DFT results

monoclinic SnGe7Te8 [No. 8]
functional: r2SCAN+rVV10
calculated band gap: 0.50 eV

trigonal Hg6S5Se [No. 156]
functional: PBE+rVV10L
remark: doubtful: it includes the strain energy of another functional's geometry
formation energy: -0.16 eV per atom

tetragonal BaNi2PAs [No. 107], +1% equibiaxial strain in (001)
functional: DFT (PBE)
calculated band gap: 0.00 eV

PbO, sheet, +3% biaxial strain in its plane
functional: LDA (VWN)
calculated band gap: 2.11 eV

rhombohedral YGaN2 [No. 166]
functional: DFT (PBE)
remark: without LO-TO splitting
highest zone-center phonon frequency: 568 cm⁻¹

half-Heusler ScNiSb [No. 216]
functional: DFT (PBEsol)
formation energy: -0.95 eV per atom

B2 rhodium aluminide [No. 221]
functional: SCAN
formation energy: -1.30 eV per atom
measured: formation enthalpy -212.7 kJ/mol (powder, direct synthesis calorimetry)

monoclinic Cu4ClI3 [No. 8]
functional: HSE03
calculated band gap: 2.10 eV

rhombohedral CdPbSSe [No. 160], (11-20)-plane biaxial strain: +1.5%, cell clamped out of plane
functional: DFT (PBEsol)
calculated band gap: 0.53 eV

rhombohedral scandium(III) chloride (ScCl3) [No. 148], fixed FeCl3 cell
functional: DFT-LDA
calculated smallest direct gap: 3.358 eV

CrB-type calcium monosilicide, ε_[010] = -1%, uniaxial
functional: DFT (PBEsol)
density of states within about 0.2 eV of the Fermi level: 0.452 states/eV per atom
mean Fermi velocity: 3.654 10⁵ m/s
energy relative to the unstrained cell: 0.586 meV/atom
uniaxial stress, positive in tension: -0.969 GPa

tetragonal tungsten(VI) oxide [No. 129], ε_[001] = +0.75%, uniaxial
functional: PW91
remark: doubtful
hole mass (harmonic mean over directions): 1.629 m_e